Sr6Mg7H26 in C2/m, holes by HSE06 + SOC -> thermopower at 900 K for a doping level of 1e+18 cm⁻³ 706 uV/K, thermopower at 900 K for a doping level of 1e+19 cm⁻³ 508 uV/K, thermopower at 900 K for a doping level of 1e+20 cm⁻³ 309 uV/K, thermopower at 900 K for a doping level of 1e+21 cm⁻³ 106 uV/K
BaNiO2 in Cmcm by r2SCAN+U -> directionally averaged linear thermal expansion coefficient α_L at 100 K 10.8 ppm/K, directionally averaged linear thermal expansion coefficient α_L at 200 K 13.8 ppm/K, directionally averaged linear thermal expansion coefficient α_L at 300 K 15.1 ppm/K, directionally averaged linear thermal expansion coefficient α_L at 400 K 15.7 ppm/K, directionally averaged linear thermal expansion coefficient α_L at 500 K 16.0 ppm/K, directionally averaged linear thermal expansion coefficient α_L at 700 K 16.3 ppm/K
Al2 Sb2 Sr1 in R-3m by r2SCAN+rVV10 -> DOS-weighted average phonon frequency ω_av 166 cm-1, Debye temperature from the first moment of the phonon density of states 318 K, largest phonon band gap 120 cm-1, zero-point vibrational energy (ZPVE) 30.8 meV atom⁻¹, mass-specific isochoric heat capacity at 298 K 0.302 J g⁻¹ K⁻¹
As1 P1 Sn1 Zn1 in I2_12_12_1 by r2SCAN -> thermal-expansion term (dE_g/dT)_TE at 300 K -0.09 meV/K, implicit (lattice dilation) part of the zero-point bandgap correction -22 meV, ΔE_g(300 K) from thermal expansion (incl. zero-point) -36 meV
In6 S7 in P2_1/m by r2SCAN -> highest lattice vibrational frequency 317 cm-1, DOS-weighted average phonon frequency ω_av 167 cm-1, Debye temperature from the first moment of the phonon density of states 319 K, largest phonon band gap 0 cm-1, zero-point vibrational energy (ZPVE) 31.0 meV atom⁻¹, mass-specific isochoric heat capacity at 298 K 0.332 J g⁻¹ K⁻¹
Ca1 O10 P2 V2 in Fdd2 by r2SCAN+U -> calculated energy band gap 1.69 eV
AgCr(PO4)2 in P-1, at 300 K by r2SCAN+U -> third-order anharmonic force in classically sampled thermal configurations as a percent of the harmonic force 15, percentage share of four-phonon interactions in the scattering of heat-conducting phonons 10, percentage of lattice thermal conductivity from wave-like tunnelling 5
B in Pnnm, at 300 K by r2SCAN -> a-axis lattice thermal conductivity of a single 100 nm grain 19 W m-1 K-1, b-axis lattice thermal conductivity of a single 100 nm grain 15 W m-1 K-1, κ_L along c in a single 100 nm grain 12 W m-1 K-1
O4 P1 Rh1 in Imma by r2SCAN -> high-frequency dielectric constant 4.64, ε_ionic 2.18, refractive index n 2.15, Δn 0.051, below-bandgap Fresnel reflectance 0.134, electronic polarizability 9.59 Å³ per formula unit
Ca11 Mn2 N10 in Cm by r2SCAN and HSE06 (remark: signs depend on the cell's orientation) -> piezoelectric strain coefficient d31 -0.8 pC/N, piezoelectric strain coefficient d32 2.3 pC/N, piezoelectric strain coefficient d33 0.0 pC/N, piezoelectric strain coefficient d35 -0.3 pC/N
Cr4 Ga1 Mn1 S8 in F-43m by r2SCAN -> √⟨u²⟩ per Cartesian component for Mn at 0 K 0.046 Å, √⟨u²⟩ per Cartesian component for Ga at 0 K 0.042 Å, √⟨u²⟩ per Cartesian component for Cr at 0 K 0.042 Å, √⟨u²⟩ per Cartesian component for S at 0 K 0.049 Å
La2MnCuAs2O2 in P-4m2 by r2SCAN -> vibrational Helmholtz free energy at 50 K 36 meV atom⁻¹, vibrational Helmholtz free energy at 100 K 32 meV atom⁻¹, vibrational Helmholtz free energy at 200 K 14 meV atom⁻¹, vibrational Helmholtz free energy at 298 K -15 meV atom⁻¹, vibrational Helmholtz free energy at 600 K -144 meV atom⁻¹, vibrational Helmholtz free energy at 1000 K -374 meV atom⁻¹
F1 La1 O3 Si1 in P-62c by r2SCAN -> calculated lowest direct bandgap 5.50 eV
ordered W0.5Mo0.5Se2 in Cmm2 by r2SCAN and r2SCAN+rVV10 (remark: signs depend on the cell's orientation) -> r23 (ionic) 0.10 pm/V, r13 (ionic) -0.11 pm/V, r51 (ionic) -0.10 pm/V, r33 (ionic) 0.14 pm/V, r42 (ionic) 0.01 pm/V
N2 W1 in P6_422 by r2SCAN -> mean longitudinal optical phonon energy 133 meV
Ba1 Cd1 O7 P2 in P-1, free holes by HSE06 + SOC (remark: The holes are so heavy that they may hop rather than move in bands, which the calculation assumes) -> maximum S²σ/τ at 300 K 7.6 ×10¹⁰ W/(m K² s), maximum S²σ/τ at 600 K 9.5 ×10¹⁰ W/(m K² s), maximum S²σ/τ at 900 K 10 ×10¹⁰ W/(m K² s)
Te2O5 in P21, at 600 K by r2SCAN -> lattice thermal conductivity κ_L in the a direction 3.3 W m-1 K-1, phonon thermal conductivity along b 4.1 W m-1 K-1, c-axis lattice thermal conductivity 1.8 W m-1 K-1
Na3 O1 P1 S3 in Cmc2_1, free holes by r2SCAN + SOC (remark: The holes are so heavy that they may hop rather than move in bands, which the calculation assumes) -> thermopower at 300 K for a doping level of 1e+18 cm⁻³ 716 uV/K, thermopower at 300 K for a doping level of 1e+19 cm⁻³ 517 uV/K, thermopower at 300 K for a doping level of 1e+20 cm⁻³ 322 uV/K, thermopower at 300 K for a doping level of 1e+21 cm⁻³ 141 uV/K
Sc2Zr2O7 in C2/m by r2SCAN -> frequency of the most intense IR-active phonon 488 cm-1, infrared intensity I_IR of the strongest IR-active phonon 2285 km/mol, total IR intensity 13085 km/mol, highest LO frequency of the IR-active modes 988 cm-1
Na8 P4 Sn1 in Fd-3m, at 300 K by r2SCAN -> phonon thermal conductivity 1.3 W m-1 K-1, phonon thermal conductivity of the isotopically pure crystal 1.3 W m-1 K-1, lattice thermal conductivity κ_L for 100 nm grains 1.0 W m-1 K-1, phonon thermal diffusivity 0.79 mm²/s, heat capacity at constant volume (C_v) 1.61 MJ/(m³ K), mode-heat-capacity-weighted average anharmonic linewidth as a percentage of frequency 4.5
Ba2CaPd3O6 in Fmmm by r2SCAN -> RMS atomic displacement (Pd, a axis, 298 K) 0.079 Å, b-axis RMS displacement of Pd at 298 K 0.098 Å, root-mean-square displacement of palladium along the c axis at 298 K 0.079 Å, RMS atomic displacement (O, a axis, 298 K) 0.100 Å, b-axis RMS displacement of O at 298 K 0.108 Å, root-mean-square displacement of oxygen along the c axis at 298 K 0.101 Å
B2 YZn by r2SCAN -> highest lattice vibrational frequency 175 cm-1, DOS-weighted average phonon frequency ω_av 113 cm-1, Debye temperature from the first moment of the phonon density of states 217 K, largest phonon band gap 0 cm-1, zero-point vibrational energy (ZPVE) 21.1 meV atom⁻¹, mass-specific isochoric heat capacity at 298 K 0.315 J g⁻¹ K⁻¹ [measured: Debye temperature = 306.8 K (single crystal, from elastic constants, single-crystal elastic constants)]
In6 O12 Re1 in R-3 by r2SCAN and HSE06 -> total (electronic + ionic) dielectric constant 27.2
Ag6GeO4(SO4) in I41/amd, holes by HSE06 + SOC -> thermopower at 300 K for a doping level of 1e+18 cm⁻³ 535 uV/K, thermopower at 300 K for a doping level of 1e+19 cm⁻³ 337 uV/K, thermopower at 300 K for a doping level of 1e+20 cm⁻³ 152 uV/K, thermopower at 300 K for a doping level of 1e+21 cm⁻³ 31 uV/K
chalcopyrite BeGeAs2 by r2SCAN -> hole effective mass in the Fröhlich model 0.35 m0, Fröhlich effective mass for electrons 0.33 m0
LaAcO2Te in I4mm by r2SCAN -> mass-specific isochoric heat capacity at 298 K 0.213 J g⁻¹ K⁻¹
MgInGaSe4 in I-4, at 300 K by r2SCAN+rVV10 -> a-axis lattice thermal conductivity of a single 100 nm grain 2.3 W m-1 K-1, b-axis lattice thermal conductivity of a single 100 nm grain 2.3 W m-1 K-1, κ_L along c in a single 100 nm grain 3.5 W m-1 K-1
Mo3 Te3 Tl1 in P6_3/m, n-type conduction by HSE06 + SOC -> thermopower at 300 K for a doping level of 1e+18 cm⁻³ 25 uV/K, thermopower at 300 K for a doping level of 1e+19 cm⁻³ 22 uV/K, thermopower at 300 K for a doping level of 1e+20 cm⁻³ -22 uV/K, thermopower at 300 K for a doping level of 1e+21 cm⁻³ -24 uV/K
Ag1 F6 Ga1 Mg1 in P-31c by r2SCAN -> √⟨u²⟩ per Cartesian component for Ag at 298 K 0.127 Å, √⟨u²⟩ per Cartesian component for Mg at 298 K 0.112 Å, √⟨u²⟩ per Cartesian component for Ga at 298 K 0.104 Å, √⟨u²⟩ per Cartesian component for F at 298 K 0.131 Å
ordered CdSnSb0.5P1.5 in C2 by r2SCAN+rVV10 -> distance to the convex hull 25 meV atom⁻¹, cohesive energy (E_coh) 2.99 eV/atom, density ρ 5.16 g cm⁻³, formation energy per atom including spin-orbit coupling -0.109 eV/atom
NiFeS4 in P21/c, at 300 K by r2SCAN -> phonon thermal conductivity 18 W m-1 K-1, phonon thermal conductivity of the isotopically pure crystal 18 W m-1 K-1, lattice thermal conductivity κ_L for 100 nm grains 11 W m-1 K-1, phonon thermal diffusivity 7.1 mm²/s, heat capacity at constant volume (C_v) 2.48 MJ/(m³ K), mode-heat-capacity-weighted average anharmonic linewidth as a percentage of frequency 0.44
Ba2TeSe5 in Cm by r2SCAN+rVV10 and r2SCAN (remark: signs depend on the cell's orientation) -> e31 0.11 C m⁻², e32 0.04 C m⁻², e33 -0.03 C m⁻², e35 -0.03 C m⁻²